Computed values

| Crystal | Symmetry | Method | Remark | Result | expt. |
|---|---|---|---|---|---|
| monoclinic Rb3PaPu2Se6 | C2/m | HSE | - | calculated least direct gap 0.44 eV | - |
| WMoSe4 | P-3m1 | HSE | - | calculated least direct gap 1.65 eV; calculated band gap with spin-orbit coupling 1.31 eV; calculated least direct gap with spin-orbit coupling 1.38 eV | Mo0.5W0.5Se2 (monolayer, P63/mmc): optical gap 1.63 eV (monolayer, 12 K, photoluminescence); WMoSe4 (alloy, P63/mmc): smallest direct gap 1.6 eV (80 K, reflectance) |
| cubic NaCu3TiS4 | P-43m | HSE | - | calculated least direct gap 3.14 eV; calculated band gap with spin-orbit coupling 2.69 eV | - |
| monoclinic K2NpSbTe4 | P2/m | HSE | - | calculated least direct gap 1.50 eV | - |
| monoclinic Rb2NaYBr6 | P2_1/c | HSE | - | calculated least direct gap 5.76 eV; calculated band gap with spin-orbit coupling 5.59 eV; calculated least direct gap with spin-orbit coupling 5.59 eV | - |
| monoclinic CuPdBr4 | C2/m | r2SCAN+rVV10 | - | calculated least direct gap 0.63 eV | - |
| rhombohedral CeUO4 | R-3m | r2SCAN+U | - | calculated least direct gap 0.30 eV; calculated band gap with spin-orbit coupling 0.13 eV | - |
| RbAcMo2O7 | P4/mmm | HSE | - | calculated least direct gap 1.99 eV | - |
| tetragonal Rb3PaSe8 | I-42m | HSE | - | calculated least direct gap 2.24 eV; calculated band gap with spin-orbit coupling 2.05 eV; calculated least direct gap with spin-orbit coupling 2.09 eV | - |
| triclinic C13H14O4 | P-1 | HSE | - | calculated least direct gap 5.93 eV; calculated band gap with spin-orbit coupling 5.89 eV | - |
| Ca3C3Te | P-6m2 | HSE | - | calculated least direct gap 2.18 eV; calculated band gap with spin-orbit coupling 1.22 eV; calculated least direct gap with spin-orbit coupling 1.97 eV | - |
| BaCuBr3 | P21/c | r2SCAN+rVV10 | - | calculated least direct gap 2.85 eV | - |
| wurtzite MgTe | P63mc | HSE | - | calculated least direct gap 3.38 eV; calculated band gap with spin-orbit coupling 3.09 eV; calculated least direct gap with spin-orbit coupling 3.09 eV | band gap 3.49 eV (β, wurtzite, direct) |
| orthorhombic BaB2S4 | Cccm | r²SCAN | - | calculated least direct gap 2.78 eV | - |
| rhombohedral RbNpF6 | R-3 | HSE | - | calculated least direct gap 3.54 eV | - |
| monoclinic Sr4CeHfO8 | P2/m | r²SCAN | - | calculated least direct gap 2.66 eV; calculated band gap with spin-orbit coupling 2.60 eV | - |
| monoclinic KAu(IO3)4 | C2 | HSE | - | calculated least direct gap 3.78 eV; calculated band gap with spin-orbit coupling 3.79 eV; calculated least direct gap with spin-orbit coupling 3.82 eV | - |
| rhombohedral La6WO12 | R-3 | HSE | - | calculated least direct gap 4.63 eV; calculated band gap with spin-orbit coupling 4.49 eV; calculated least direct gap with spin-orbit coupling 4.52 eV | - |
| Li4VI6F | Cm | HSE | - | calculated least direct gap 1.94 eV; calculated band gap with spin-orbit coupling 1.73 eV | - |
| monoclinic TaMo2O8 | Cm | HSE | - | calculated least direct gap 2.03 eV | - |
| triclinic C13H16N2O3Pd | P-1 | HSE | - | calculated least direct gap 4.17 eV; calculated band gap with spin-orbit coupling 4.12 eV | - |
| monoclinic Ba5V5O14 | C2 | HSE | - | calculated least direct gap 1.98 eV | - |
| tetragonal CoMn2O4 (cobalt manganite) | P4_1 | HSE | - | calculated least direct gap 1.89 eV | - |
| orthorhombic C5H6O2 | P2_12_12_1 | r2SCAN+rVV10 | - | calculated least direct gap 2.91 eV | - |
| monoclinic MgN2Cl2 | C2/m | HSE | - | calculated least direct gap 7.31 eV; calculated band gap with spin-orbit coupling 7.27 eV | - |
| monoclinic Ca2ZnSbP | P2_1/m | HSE | - | calculated least direct gap 1.35 eV; calculated band gap with spin-orbit coupling 0.90 eV; calculated least direct gap with spin-orbit coupling 1.32 eV | - |
| orthorhombic Be4Si2O7(OH)2 | Cmc2_1 | HSE | - | calculated least direct gap 7.99 eV; calculated band gap with spin-orbit coupling 7.82 eV | - |
| CrVO3 | P1 | HSE | - | calculated least direct gap 2.55 eV | - |
| monoclinic Na2MgPaS4 | P2/m | HSE | - | calculated least direct gap 1.83 eV | - |
| tetragonal Pr2O2Te (praseodymium oxytelluride) | I4/mmm | GW (G0W0@r2SCAN) | 4f levels left out | calculated least direct gap 3.67 eV; quasiparticle weight at valence top 0.79; quasiparticle weight at conduction bottom 0.80; calculated band gap with spin-orbit coupling 2.95 eV; calculated least direct gap with spin-orbit coupling 3.40 eV | optical gap 2.6 eV (roughly, at an unstated temperature, from a diffuse-reflectance Tauc plot, on a powder) |
| orthorhombic MnVO4 | Imma | HSE | - | calculated least direct gap 3.02 eV | - |
| Nb2PdSe2S4 | C2/m | HSE | - | calculated least direct gap 0.41 eV; calculated band gap with spin-orbit coupling 0.11 eV; calculated least direct gap with spin-orbit coupling 0.41 eV | - |